Simulation summary

When Ho2IrPt in P4/mmm, #123 is calculated with r²SCAN, the density is 14.84 g cm⁻³, the formation energy with respect to competing phases is 32 meV/atom and the DOS at the Fermi level is 0.43 per eV per atom.
When LaCo4B4 in P42/n, #86 is calculated with r²SCAN, the largest local moment is 0.81 μ_B, the magnetisation μ0M is 0.36 T, the absolute spin polarisation at the Fermi level is 90 % and the energy of the lowest non-ferromagnetic order relative to the ferromagnetic state is 20 meV per magnetic atom.
We ran HSE (33% exact exchange) with charged-cell correction on Mg-doped GaAs (10^16.62 cm⁻³) grown at 600 °C with an anion share of 0.25 and found that its acceptor binding energy is 0.0209 eV.
Experiment gives NdSBr (P21/c) a volume of 27.81 Å³/atom (diffraction). When NdSBr in P21/c, #14 is calculated with r²SCAN, the atomic volume is 28.6 Å³/atom.
We ran r²SCAN+rVV10 on ZnInGaS4 in I-4 and found that its formation energy with respect to competing phases is 19 meV/atom.
When LaPrMg4 in P4/nmm, #129 is calculated with r²SCAN (remark: 4f levels left out), the calculated band gap is 0.00 eV.
When NaTmS2 in R-3m, #166 is calculated with r²SCAN, the density is 4.86 g cm⁻³ and the formation energy with respect to competing phases is -175 meV/atom.
When CdTe: CdTe with 1 In and 1 P added, and 1 Cd and 2 Te removed, in charge state −2, structure bced7d is calculated with r²SCAN, the energy relative to the starting structure is -0.03 eV.
We ran VASP (PBEsol with hybrid band edges) on GaAs, doped with 10^19 cm⁻³ Be, grown at 875 °C with anion share 0.45 and found that its log₁₀(p/cm⁻³) is 19.00, its common logarithm of the compensating charge per cubic centimetre is 15.28 and its dopant supersaturation is -0.490 eV.
We ran GGA-PBE on RePt(100) in Pmma, #51 and found that its surface energy is 2.18 J/m2.
When NaBi2Te4(0001) in R-3m, #166 is calculated with r²SCAN, the surface energy is 0.07 J/m2.
We ran HSE06+D3 on MgIn2Se4 in Imma, #74 and found that its E_f is -0.88 eV atom⁻¹.
We ran RPBE energies in a Boltzmann average over cells with 0 to 3 CO on Pt3Ge/Ru(0001) at −2% strain, 150 °C and found that its CO* coverage is 0.00 ML.
We ran r²SCAN+rVV10 on Cs2Cd2O3(001) in P21/m, #11 and found that its ionization energy is 2.89 eV.
When TiNiSi-type TiPtGe(112) is calculated with r²SCAN, the vacuum work function is 4.64 eV.
We ran GGA-PBE on the Si–O–Si(O) dimer terminated by H (left) and NH2 (right) at +0.5% strain and found that its strain plus steric repulsion energy is 0.50 eV per dimer and its ionization energy (IE) is 4.25 eV.
When LiCaH3 in Pm-3m, #221 is calculated with r²SCAN, the density is 1.77 g cm⁻³ and the cohesive energy is 2.69 eV atom⁻¹.
We ran r²SCAN on Pd2Tl in Pnma, #62 and found that its atomic volume is 17.4 Å³/atom.
We ran r²SCAN on Ni4GeSi in P-6, #174 and found that its atomic volume is 11.4 Å³/atom.
When Cd2PCl2 in P21/c is calculated with r²SCAN, the total magnetic moment per atom is 0.00 μB/atom.
When KGeIO6 in P312, #149 is calculated with HSE, the calculated band gap is 4.64 eV.
We ran PET-MAD corrected by r²SCAN+U, by classical dynamics on Sr6Ni4Ga2O17 in C2, #5 (remark: an upper limit) and found that its base-10 logarithm of the oxygen tracer diffusivity D* (or its upper bound) at 1200 K and 2% vacancies on the O sublattice, by MD using a DFT-corrected machine-learning potential is -7.08 cm²/s and its log₁₀ of the 1200 K O ionic conductivity σ (O vacancy fraction 2%, may be an upper limit) is -1.69 log₁₀ of S/cm.
We ran r²SCAN+D4 on AgXeI in P4/nmm and found that its E_f is -0.22 eV atom⁻¹.
When BaNi2B2 in I4/mmm is calculated with r²SCAN, the density is 6.07 g cm⁻³, the formation energy with respect to competing phases is 123 meV/atom, the cohesive energy is 4.95 eV atom⁻¹ and the DOS at the Fermi level is 0.66 per eV per atom.